Calculated properties

Calculations on monoclinic ordered Sn$_{0.125}$Si$_{0.875}$ [Pm, monoclinic] (under biaxial strain of -0.75% in the (100) plane) with PET-OMat-S (machine-learned potential) yield a volume of 21.8 Å³/atom.

With MACE-MPA-0 (machine-learned potential), we obtain for TiMoRu3Ni3 [P4mm] a shear modulus (Hill average) of 91.09 GPa, a Young's modulus (Hill average) of 239.7 GPa, an elastic constant C11 of 303.2 GPa, an elastic constant C12 of 163.8 GPa, an elastic constant C13 of 184.2 GPa and an elastic constant C33 of 282.1 GPa.

With DFT-PBEsol, we obtain for 4H-carborundum [P6$_{3}$mc, hexagonal] (under biaxial strain of -1% in the (10$\bar{1}$0) plane) an electron effective mass of 0.34 m_e. Experiment gives unstrained SiC (4H, P63mc) an electron mass of 0.36 m_e (conductivity).

Calculations on tetragonal ordered Mg$_{0.5}$Zn$_{0.5}$O [P$\bar{4}$m2, tetragonal] (shear strain of +1.5% between the [100] and [001] directions) with PBE+D3 yield a theoretical smallest direct gap of 1.911 eV. Experiment gives Mg0.5Zn0.5O (alloy, P63mc) a band gap of 4.5 eV (film).

With DFT-PBEsol, we obtain for trigonal tin(IV) nitride [P31c, trigonal] a formation energy of 0.20 eV/atom.

Calculations on trigonal ordered In$_{0.375}$Ga$_{0.5}$Al$_{0.125}$Te [P3m1, trigonal] with r2SCAN+D3(BJ) yield a theoretical smallest direct gap of 0.808 eV.

With DFT (LDA), we obtain for TaMoSe4 [Cm] (+2% biaxial strain in the (100) plane) a density of states within about 0.2 eV of the Fermi level of 0.525 states/eV per atom.

With r2SCAN+rVV10, we obtain for orthorhombic Ti$_{2}$NbCN$_{2}$ [Amm2, orthorhombic] ((100) in-plane biaxial strain of +1%, no out-of-plane cell relaxation) a density of states within about 0.4 eV of the Fermi level of 0.378 states/eV per atom.

Calculations on InAlO3 [P63/mmc] (at 3 GPa) with HSE06@PBE yield a theoretical band gap of 4.11 eV.

With rigid-ion Morse (force field), we obtain for pseudobrookite magnesium dititanate (under biaxial strain of +3% in the (001) plane) a volume of 12.1 Å³/atom. As measured, unstrained MgTi2O5 (Cmcm) has a volume of 11.37 Å³/atom (diffraction).

With DFT (r2SCAN), we obtain for monoclinic KInP$_{2}$S$_{7}$ [C2, monoclinic] (under biaxial strain of -3% in the (010) plane) a longest distance from P to its first shell of neighbours of 2.132 Å and a strain normal to the (010) plane of 1.754 %.

Calculations on orthorhombic Ge$_{2}$NBr [Pmn2$_{1}$, orthorhombic] with DFT (LDA) yield a lowest optical phonon at the zone centre (negative if imaginary) of 70.64 cm⁻¹.